First-principles data

Crystal & Space group & System & Functional & Computed band gap E$_{g}$ [eV] & experimental value \\
\hline
Rb$_{2}$KPdCl$_{2}$F$_{4}$ & I4/m & - & DFT-HSE06 & 0.00 & - \\
LaNi & P2$_{1}$/m & - & HSEsol & 0.00 & LaNi (Cmcm): band gap = 0 eV (a metal, no gap) \\
Ca2CuO4 & I4/mmm & - & DFT-HSE06 & 0.00 & - \\
vacancy-ordered double perovskite cesium zirconium bromide & - & - & MS-PBEl & 3.28 & Cs2ZrBr6 (Fm-3m): optical gap = 3.76 eV (nanostructure, UV-visible absorption onset) \\
WIr$_{3}$ & Pm$\bar{3}$m & - & r2SCAN+rVV10 & 0.00 & - \\
BaSrPBr & R3m & - & DFT-HSE06 & 2.16 & - \\
YHBr$_{2}$ & P6$_{3}$/mmc & - & GW (G0W0 from HSE06) & 5.70 & - \\
RhSn$_{2}$ & I4/mcm & -1% (001) biaxial strain & HISS & 0.00 & unstrained RhSn2 (C16, I4/mcm): band gap = 0 eV (a metal, no gap) \\